Computed values

| Crystal | Symmetry | System | Theory | Remark | Result | measured |
|---|---|---|---|---|---|---|
| ordered GaTe₀.₅Se₀.₅ | R3m, no. 160 | isolated sheet, 1 monolayer | HSE06@PBE | - | calculated bandgap energy 1.9 eV | GaTe0.5Se0.5 (alloy, monoclinic, C2/m): band gap = 1.8 eV (nanostructure, photoluminescence) |
| W3MoS8 | Pmm2 | neutral Mo-on-W antisite (site 1 of 3), 24-atom cell | PBE+D3(BJ) | - | mean radial displacement of the defect's first coordination shell (positive outward) -0.002 Å; maximum displacement of a host atom from its unrelaxed position 0.005 Å | - |
| C | R-3m | sheet, 5 layers | vdW-DF-cx | - | workfunction 4.5 eV | C (graphene): work function = 4.5 eV (monolayer, neutral graphene) |
| AuIn2Sn2 | C2/m | - | revPBE | - | D(E) averaged from about 0.2 eV below to about 0.2 eV above EF 0.437 states/eV per atom | - |
| hafnium nickel silicide HfNiSi₂ | Pmn2₁, no. 31 | - | DFT (PBEsol) | - | lattice parameter a 3.830 Å; cell length b 5.616 Å; lattice parameter c 5.128 Å; density 8.833 g/cc; nearest-neighbor distance averaged over all atoms 2.436 Å; shortest interatomic distance 2.347 Å | - |
| InGaPSb | R3m, no. 160 | (112̄0) surface plane, 6.3 Å thin film | DFT (PBEsol) | - | electron affinity 4.8 eV | - |
| Si₂CGe | P3m1, no. 156 | neutral Ge on the Si site (site 1 of 6), 36-atom cell, chemical potentials of the pure elements | DFT-LDA | doubtful: it includes the strain energy of another functional's geometry | formation enthalpy 0.3 eV | - |
| intermetallic CoAl₂ | P3̄m1, no. 164 | neutral H interstitial defect, 27-atom cell, Co-rich growth conditions | DFT (PBE) | - | formation enthalpy 0.1 eV | - |
| full-Heusler TaFe₂Al | Fm3̄m, no. 225 | Co replacing Fe, 1 out of 16 | revTPSS | doubtful | cell spin magnetic moment 1 μ_B | - |
| Si₇C | P4̄3m, no. 215 | N replacing Si (next to 1 C), 1 out of 28 | GFN1-xTB (tight binding) | - | D(E) averaged from about 0.4 eV below to about 0.4 eV above EF 0.214 states/eV per atom | - |
| LuNaSSe | I4₁md, no. 109 | neutral Na on the Lu site, 32-atom supercell | revTPSS | doubtful: the moment doesn't fit the electron count, so bands are partly filled on this k-mesh | cell spin magnetic moment 0.891 μ_B; highest spin magnetic moment among all atomic sites 0.096 μ_B | - |
| Al₂In₂Sb₃As | Cmm2, no. 35 | - | DFT (PBEsol) | - | mean atomic volume 30 Å^3/atom | - |
| 2H-WSe2 | P63/mmc | neutral W vacancy, 24-atom cell, Se-rich | r2SCAN+rVV10 | doubtful: it includes the strain energy of another functional's geometry | formation enthalpy 3.2 eV | - |
| titanium platinum silicide TiPtSi₂ | - | (010)-oriented slab, ~13 Å thick, indexed on the ordered crystal's axes, outermost Pt replaced by Ir | DFT (PBE) | doubtful | D(E) averaged from about 0.2 eV below to about 0.2 eV above EF 0.592 states/eV per atom | - |
| sodium platinum hydride Na₂PtH₆ | Fm3̄m, no. 225 | (110) surface plane, 10.2 Å thin film | DFT (PBEsol) | - | electron affinity 2.6 eV | - |
| ordered In₀.₂₅Ga₀.₇₅N | Pm, no. 6 | neutral N-site vacancy (site 3 of 4), 32-atom cell, chemical potentials of the pure elements | MACE-MPA-0 (machine-learned potential) | - | formation enthalpy 2.7 eV | - |
| Ga6P3Sb2As | C2 | (100) surface, 12.3 Å film | DFT (PBE) | - | calculated direct band gap 0.847 eV | - |
| Ba2Bi3 | Immm | (010) surface, 11.7 Å film | DFT (PBEsol) | - | workfunction 3.7 eV | - |
| intermetallic RuCuAl | Fmmm, no. 69 | neutral Ru on the Cu site, 24-atom cell, chemical potentials of the pure elements | PET-OMat-S (machine-learned potential) | - | formation enthalpy 0.3 eV | - |
| tetragonal titanium dihydride | - | (101) surface plane, 7.6 Å thin film | DFT-LDA | - | D(E) averaged from about 0.2 eV below to about 0.2 eV above EF 0.533 states/eV per atom | - |
| lithium titanium oxide LiTiO₂ | P4/mmm, no. 123 | N replacing O (next to 4 Li and 2 Ti), 1 out of 16 | DFT (PBEsol) | doubtful: it includes the strain energy of another functional's geometry | substitutional energy 2.8 eV | - |
| rhombohedral boron nitride | - | isolated sheet, 1 monolayer | rev-vdW-DF2 | - | electron affinity 1.6 eV | BN (cubic, F-43m): electron affinity = -0.3 eV |
| beryllium tin arsenide BeSnAs₂ | R3m, no. 160 | (112̄0) surface plane, 6.0 Å thin film | HSE06 hybrid DFT | - | IP 5.4 eV | - |
| β-manganese(II) pyrovanadate | - | neutral O-site vacancy (4-fold site), 33-atom cell, chemical potentials of the pure elements | DFT (PBE) | - | formation enthalpy 4.2 eV | - |
| sodium manganese nitride Na₂MnN₂ | P3̄m1, no. 164 | (112̄0) surface plane, 8.9 Å thin film | DFT-LDA | doubtful: it includes the strain energy of another functional's geometry | surface energy 0.0 J m-2 | - |
| Ta₃Si₂Ge₄ | C2, no. 5 | - | r2SCAN meta-GGA | - | D(E) averaged from about 0.4 eV below to about 0.4 eV above EF 0.292 states/eV per atom | - |
| CoAs | Pnma | - | MACE-MPA-0 (machine-learned potential) | - | mean atomic volume 13 Å^3/atom | volume = 13.52 Å³/atom (diffraction) |
| eta-AuSn₄ | Ccce, no. 68 | Ag replacing Au, x_Ag = 16.7% | DFT (PBE) | - | lattice parameter a 6.694 Å; cell length b 11.89 Å; lattice parameter c 6.597 Å; mean distance between the dopant and its 8 nearest neighbours 2.933 Å; atomic volume change ΔΩ/Ω0 0.400 % | - |
| PbRuO4 | P-421m | (100) surface, 7.1 Å film | DFT-LDA | - | workfunction 5.6 eV | - |
| pyrite-type palladium diselenide | - | (010) surface plane, 12.5 Å thin film | r2SCAN meta-GGA | - | D(E) averaged from about 0.2 eV below to about 0.2 eV above EF 0.421 states/eV per atom | - |
| ordered GeS₀.₅Se₀.₅ | Pmc2₁, no. 26 | isolated sheet, layer count 4 | rev-vdW-DF2 | - | cleavage energy Ecl 0.5 J m-2 | - |
| intermetallic SrCaPt₂Cd | Imm2, no. 44 | - | DFT (PBEsol) | - | ΔEf -0.7 eV per atom | - |